Calculations on Bi2TeO6 in Cmce with DD-r2SCANH with spin-orbit coupling yield a computed band gap of 3.38 eV.

With r²SCAN, we obtain for CoCu2Ga6 in Immm a bulk modulus of 107 GPa.

Calculations on ZrIrB in Pnma with GGA-PBE yield a bulk modulus of 220 GPa.

Calculations on Cs2VO3 in Cmcm with r2SCAN+U+rVV10 (remark: the magnetic order is undecided) yield a largest atomic moment of 0.75 μB, a magnetisation of 0.10 T and a lead of parallel spins over the best other order of 0.0 meV per magnetic atom.

With r²SCAN, we obtain for Li4Mg3GeAs2 in P3m1 a volume of 18.3 Å³/atom.

Calculations on Cs2AgBiBr6 in Cmcm with an optimally tuned hybrid (PBE-based) yield a tuned share of exact exchange at short range of 47.5 % and a spread of the Wannier function that it's tuned on of 2.02 Å².

With GGA-PBE, we obtain for Gd3Bi3O8Cl2 in P4mm a volume of 17.6 Å³/atom.

With GGA-PBE, we obtain for BeAl3B5 in P-62m a shear modulus of 93 GPa and a Young's modulus of 235 GPa.

With optB86b-vdW, we obtain for Hg2PdI6 in P-1 a computed band gap of 0.91 eV.

Calculations on Ag3BiCl6 in C2/m with r²SCAN yield a density of 4.86 g/cm³, an energy above competing phases of 27 meV/atom and a cohesive energy of 2.69 eV/atom.

Calculations on Ba4CaIn2Sb in I4/mcm with GGA-PBEsol yield a magnetic moment of 0.07 μB/atom.

Calculations on Ba2FeRuO6 in P63mc with r²SCAN yield a computed band gap of 1.28 eV.

In the lab, AlPO4 (berlinite, P3121) shows a density of 2.62 g/cm³ (calculated from X-ray cell). Calculations on AlPO4 in P-1 with r2SCAN+rVV10 yield a density of 2.43 g/cm³, an energy above competing phases of 32 meV/atom and a cohesive energy of 5.97 eV/atom.

With r2SCAN+U, we obtain for VF3 in I4132 a largest atomic moment of 1.56 μB, a magnetisation of 0.30 T and a lead of parallel spins over the best other order of 1 meV per magnetic atom.

Calculations on U2NSe2 in Pnma with r2SCAN+rVV10 yield a magnetic moment of 1.00 μB/atom.

With r²SCAN, we obtain for KPd2H2 in C2/m a magnetic moment of 0.00 μB/atom.

Calculations on Mg3Ta6O11 in P-3m1 with r²SCAN yield a volume of 11.8 Å³/atom.

Calculations on MnNiPd in Imm2 with GGA-PBE yield a largest atomic moment of 3.41 μB, a magnetisation of 0.00 T, a size of the spin polarisation at Fermi level of 0.0 % and a lead of parallel spins over the best other order of -203 meV per magnetic atom.

Calculations on Rb2Ac2SeS3 in P3m1 with G₀W₀@r2SCAN yield a computed excess of the least direct gap over the band gap by G0W0, before the exciton of 0.20 eV.

With r²SCAN, we obtain for Li2CaGeO4 in Pmn21 a density of 3.49 g/cm³, an energy above competing phases of 13 meV/atom and a cohesive energy of 5.00 eV/atom.

When TlBS2 (R-3m) is measured, the volume is 20.49 Å³/atom (diffraction). With GGA-PBE, we obtain for TlBS2 in Cc a volume of 23.4 Å³/atom.

With r2SCAN+U, we obtain for SmMoO4 in C2/c a volume of 12.4 Å³/atom.

Calculations on TaCl4 in C2/m with r²SCAN yield a magnetic moment of 0.00 μB/atom.

With r²SCAN, we obtain for LaNi4Mn3O12 in Im-3 a formation energy of -1.81 eV/atom.